{"formula": "In2GaAlN4", "sg": "P3m1", "case": "-0.5% biaxial strain in the (0001) plane", "xc": "LDA", "mean electron mass [m_e]": 0.10}
{"formula": "NaCl-type SrTe", "xc": "PBEsol", "lattice constant a [Å]": 6.608, "density [g/cm³]": 4.955, "mean distance to the nearest neighbour [Å]": 3.304, "shortest distance from Te to its first shell of neighbours [Å]": 3.304, "longest distance from Te to its first shell of neighbours [Å]": 3.304, "observed": "a = 6.66 Å (NaCl type, 298 K), density = 4.83 g/cm³ (rock-salt)"}
{"formula": "VMoO5", "sg": "I4mm", "xc": "PET-OMAD-S (machine-learned potential)", "volume [Å³/atom]": 16.3, "observed": "VMoO5 (P4/n): volume = 13.30 Å³/atom (diffraction)"}
{"formula": "HfSiC2", "sg": "Cm", "xc": "LDA", "hole mass (harmonic mean over directions) [m_e]": 0.769}
{"formula": "ordered Ta0.5Nb0.5C", "sg": "P-6m2", "xc": "PBE", "volume [Å³/atom]": 11.6}
{"formula": "ordered Ga0.5Al0.5N", "sg": "P3m1", "xc": "r2SCAN", "static permittivity": 8.9}
{"formula": "InSb-I", "xc": "PBE", "bulk modulus [GPa]": 37, "observed": "bulk modulus = 47.4 GPa (zincblende)"}
{"formula": "InGaScN3", "sg": "I4mm", "xc": "SevenNet-0 (machine-learned potential)", "energy of formation [eV/atom]": -0.55}
{"formula": "Sr2HfGeO6", "sg": "Fm-3m", "xc": "PBE", "energy of formation [eV/atom]": -2.80}
{"formula": "TiWO5", "sg": "Pmn21", "case": "at 15 GPa", "xc": "r2SCAN", "theoretical band gap [eV]": 1.12}
{"formula": "ordered Ge0.5Si0.5O2", "sg": "Cmmm", "case": "in the SnSiO4 lattice", "xc": "HSE06@PBE", "theoretical smallest direct gap [eV]": 2.892}
{"formula": "TaIrCoNi", "sg": "Pmmm", "xc": "PBE", "energy of formation [eV/atom]": -0.42}
{"formula": "WC-type VN", "sg": "P-6m2", "xc": "GFN1-xTB (tight binding)", "volume [Å³/atom]": 7.8, "observed": "VN (Fm-3m): volume = 8.82 Å³/atom (293 K, diffraction)"}
{"formula": "WMo2Si6", "sg": "C222", "case": "+1% isotropic strain within the (010) plane", "xc": "PBEsol", "lattice constant a [Å]": 4.625, "lattice constant b [Å]": 7.889, "lattice constant c [Å]": 6.647, "density [g/cm³]": 7.453, "mean distance to the nearest neighbour [Å]": 2.572, "shortest distance from Si to its first shell of neighbours [Å]": 2.560}
{"formula": "MoTaSe4", "sg": "P-6m2", "case": "external pressure of 1.5 GPa", "xc": "rev-vdW-DF2", "lattice constant a [Å]": 3.359, "lattice constant c [Å]": 12.66, "density [g/cm³]": 7.956, "mean distance to the nearest neighbour [Å]": 2.566, "mean distance from the Ta site to its 6 nearest neighbours [Å]": 2.585}
{"formula": "LuAgS2", "sg": "I41/amd", "case": "-1.6% biaxial strain in the (100) plane", "xc": "PET-OMat-S (machine-learned potential)", "volume [Å³/atom]": 20.9}